DFT results

## NiV2 in Fm-3m
r2SCAN results
remark: without LO-TO splitting
highest optical phonon frequency at Γ: 236 cm⁻¹

## HfWSiPd in Pmmm, under 2.5 GPa pressure
PBE results
remark: without LO-TO splitting
highest optical phonon frequency at Γ: 275 cm⁻¹

## rock-salt YN in Fm-3m
PBEsol results
remark: without LO-TO splitting
highest optical phonon frequency at Γ: 186 cm⁻¹

## CaTe in P63/mmc
PET-OMat-S (machine-learned potential) results
remark: without LO-TO splitting
highest optical phonon frequency at Γ: 240 cm⁻¹

## AgIrCo2 in P4/mmm
PET-OMat-S (machine-learned potential) results
remark: without LO-TO splitting
highest optical phonon frequency at Γ: 221 cm⁻¹

## RbNaPb2Br6 in P4/mmm
LDA results
remark: without LO-TO splitting
highest optical phonon frequency at Γ: 173 cm⁻¹

## ilmenite LiNbO3, (0001) plane strained biaxially by -2.4%
PBEsol results
remark: without LO-TO splitting
highest optical phonon frequency at Γ: 795 cm⁻¹
experimental value: unstrained LiNbO3 (R-3): highest zone-centre phonon = 738 cm⁻¹ (powder, Raman scattering)

## Sr2ZrTiO6 in Fm-3m
SevenNet-0 (machine-learned potential) results
remark: without LO-TO splitting
highest optical phonon frequency at Γ: 816 cm⁻¹

## Fe2Te3 in P-31c
PET-OMat-S (machine-learned potential) results
remark: without LO-TO splitting
highest optical phonon frequency at Γ: 236 cm⁻¹

## cubic HgTe in F-43m
PET-OMat-S+D3(BJ) (machine-learned potential) results
remark: without LO-TO splitting
highest optical phonon frequency at Γ: 113 cm⁻¹
experimental value: HgTe (zinc blende, F-43m): highest zone-centre phonon = 116 cm⁻¹ (film, 1.5 K, resonant Raman scattering)

## TiVCN in P4/mmm, in the TiNbCN lattice
r2SCAN results
remark: without LO-TO splitting
highest optical phonon frequency at Γ: 563 cm⁻¹

## SnHfO3 in Pm-3m
PBEsol results
remark: without LO-TO splitting
highest optical phonon frequency at Γ: 595 cm⁻¹

## Pb2TiSnO6 in P4/mmm
MACE-MPA-0 (machine-learned potential) results
remark: without LO-TO splitting
highest optical phonon frequency at Γ: 725 cm⁻¹

## Cu2Al2SSe3 in C2
PET-OMAD-S (machine-learned potential) results
remark: without LO-TO splitting
highest optical phonon frequency at Γ: 402 cm⁻¹

## ordered Ga0.5Al0.5Sb in P-4m2
PBEsol results
remark: without LO-TO splitting
highest optical phonon frequency at Γ: 325 cm⁻¹

## MgZnAl4Te8 in F-43m
MACE-MPA-0 (machine-learned potential) results
remark: without LO-TO splitting
highest optical phonon frequency at Γ: 295 cm⁻¹

## Cd2AsBr in P3m1, (0001) plane strained biaxially by +1%
PBE results
remark: without LO-TO splitting
highest optical phonon frequency at Γ: 202 cm⁻¹

## CoNi2Cu4 in Imm2
MACE-MPA-0 (machine-learned potential) results
remark: without LO-TO splitting
highest optical phonon frequency at Γ: 244 cm⁻¹

## rock-salt CaS in Fm-3m, +2% uniaxial strain along [001], other dimensions held
PBE results
remark: without LO-TO splitting
highest optical phonon frequency at Γ: 217 cm⁻¹
experimental value: unstrained CaS (Fm-3m): highest zone-centre phonon = 229 cm⁻¹ (single crystal, infrared reflection)

## NaH in Fm-3m, (001) plane strained biaxially by +1%
PBE+D3(BJ) results
remark: doubtful; without LO-TO splitting
highest optical phonon frequency at Γ: 628 cm⁻¹
experimental value: unstrained NaH (Fm-3m): highest zone-centre phonon = 500.3 cm⁻¹ (powder, zone-centre TO phonon)

## hcp Sn in P63/mmc
PBEsol results
remark: without LO-TO splitting
highest optical phonon frequency at Γ: 108 cm⁻¹
experimental value: Sn (beta-Sn, body-centred tetragonal, I41/amd): highest zone-centre phonon = 125.1 cm⁻¹ (300 K, Raman scattering)

## SnZn4SeTe4 in R3m
PET-OMAD-S (machine-learned potential) results
remark: without LO-TO splitting
highest optical phonon frequency at Γ: 188 cm⁻¹

## NaCl in Fm-3m, in the NaBr lattice
PBE results
remark: doubtful; without LO-TO splitting
highest optical phonon frequency at Γ: 100 cm⁻¹
experimental value: unstrained NaCl (cubic, Fm-3m): zone-centre TO phonon = 164 cm⁻¹

## Mo3ReS5Se3 in P3m1
GFN1-xTB (tight binding) results
remark: doubtful: it relaxed to a cell whose proportions differ from the given one's by over 8%; without LO-TO splitting
highest optical phonon frequency at Γ: 394 cm⁻¹